Simulation summary

When MgKBO3 (P213) is calculated with DFT (r2SCAN), the enthalpy of formation is -2.6 eV/atom.
When Ga3CuLa (I4mm) is calculated with DFT (r2SCAN), the enthalpy of formation is -0.6 eV/atom.
When BaSi (Pnma) is calculated with DFT (r2SCAN), the enthalpy of formation is -0.5 eV/atom. Measurements on BaSi (Cmcm) find a formation enthalpy of -100 kJ/mol (give or take 0.03, by Knudsen effusion).
We ran DFT (r2SCAN) on MnP-type PtSi and found that its enthalpy of formation is -0.7 eV/atom. Experimentally, PtSi (Pnma) has a formation enthalpy of -120 kJ/mol (298.15 K).
When Mn8Sr8O21 (P2/m) is calculated with r²SCAN+U, the enthalpy of formation is -2.6 eV/atom.
When CsNi2S2 (I4/mmm) is calculated with DFT-PBE, the enthalpy of formation is -0.6 eV/atom.
When WIrBiO6 (P21/c) is calculated with DFT (r2SCAN), the enthalpy of formation is -1.6 eV/atom.
We ran DFT (r2SCAN) on BiPd2Y5 (I4/mcm) and found that its enthalpy of formation is -0.8 eV/atom.
When CuSCN (P63mc) is calculated with r²SCAN+rVV10, the enthalpy of formation is 0.1 eV/atom.
We ran r²SCAN+rVV10 on NiNaGe (P4/nmm) and found that its enthalpy of formation is -0.2 eV/atom.
When Cu2Ca3P2S (P63/mmc) is calculated with r²SCAN+rVV10, the enthalpy of formation is -1.3 eV/atom.
We ran DFT (r2SCAN) on CaBe2Ge2-type Ni2LaAs2 and found that its enthalpy of formation is -0.9 eV/atom.